V3W [P4/mmm] by r²SCAN -> lattice constant a 4.283 Å, lattice constant c 3.031 Å
TaIrCoAl [R3m], Cd substituting for Al, 1 in 8 by r²SCAN -> lattice constant a 4.338 Å, lattice constant c 10.64 Å, mean distance from the doped site to its 8 nearest neighbours 2.729 Å, change in volume per atom 0.980 %
YScAsSe [R3m, #160] by r²SCAN -> lattice constant a 3.916 Å, lattice constant c 20.50 Å
L12-ordered Fe3Pt, Ru_Pt, 1 in 8 by r²SCAN -> lattice constant a 3.745 Å, mean distance from the doped site to its 12 nearest neighbours 2.645 Å, change in volume per atom 0.086 %
ScZr5Ru4 [P4/mmm, #123] by r²SCAN -> lattice constant a 3.270 Å, lattice constant c 17.29 Å
LT-TiPtGe, Bi_Pt, 12.5% Bi by r²SCAN -> lattice constant a 6.063 Å, mean distance from the doped site to its 8 nearest neighbours 2.895 Å, change in volume per atom 5.978 %
RhGeTe [Pbca], P substituting for Te, 1 in 8 by r²SCAN -> lattice constant a 6.355 Å, lattice constant b 6.370 Å, lattice constant c 11.49 Å, mean distance from the doped site to its 4 nearest neighbours 2.522 Å, change in volume per atom -2.373 %
TaNbWMo [Cmm2, #35], Zr_Ta, 1 in 9 by r²SCAN -> lattice constant a 3.224 Å, lattice constant b 4.624 Å, lattice constant c 9.019 Å, mean distance from the doped site to its 8 nearest neighbours 2.820 Å, change in volume per atom 0.527 %
Ga2GeO5 [Pnnm, #58], Ta_Ge, 1 in 4 by r²SCAN -> lattice constant a 8.199 Å, lattice constant b 8.402 Å, lattice constant c 5.928 Å, mean distance from the doped site to its 4 nearest neighbours 1.861 Å, change in volume per atom 3.883 %
MnFeCoPd [P4mm, #99] by GGA-PBEsol -> lattice constant a 2.723 Å, lattice constant c 6.506 Å
ordered FeGe0.5Si0.5 [P4/mmm, #123], Sb_Si, 1 in 8 by r²SCAN -> lattice constant a 2.821 Å, lattice constant c 5.666 Å, mean distance from the doped site to its 8 nearest neighbours 2.485 Å, change in volume per atom 3.432 %
Y4ScAs5 [I4/m], Ti substituting for Sc, 1 in 4 by r²SCAN -> lattice constant a 9.071 Å, lattice constant c 5.757 Å, mean distance from the doped site to its 6 nearest neighbours 2.742 Å, change in volume per atom -0.921 %
La3TiBi5 [P6_3/mcm, #193] by r²SCAN -> lattice constant a 9.802 Å, lattice constant c 6.516 Å; vs experimental value: a = 9.699, c = 6.465 Å (293 K, diffraction)
moly disilicide [Pnma, #62], Al_Si (10-fold site), 1 in 16 by r²SCAN -> lattice constant a 6.067 Å, lattice constant b 3.330 Å, lattice constant c 8.417 Å, mean distance from the doped site to its 10 nearest neighbours 2.688 Å, change in volume per atom 0.656 %
SrYBS4 [P2_1/m, #11] by r²SCAN -> lattice constant a 6.157 Å, lattice constant b 6.294 Å, lattice constant c 7.953 Å
h-yttrium indate, Lu_Y (site 2 of 2), 1 in 6 by GGA-PBEsol -> lattice constant a 6.255 Å, lattice constant c 12.22 Å, mean distance from the doped site to its 7 nearest neighbours 2.309 Å, change in volume per atom -0.502 %